DFT results

crystal  symmetry  functional  incompressibility [GPa]  experiment
Cu2GaAlSe4  I-42m  DFT-PBEsol  73  -
LiAgTeBr6  R3  rVV10  20  -
Cd3HgZn2Te6  P3m1  PET-OMat-S (machine-learned potential)  36  -
Mg2Ge  P4/nmm  DFT-r2SCAN  56  Mg2Ge (Fm-3m): bulk modulus 54.6 GPa (single crystal, from measured single-crystal elastic constants)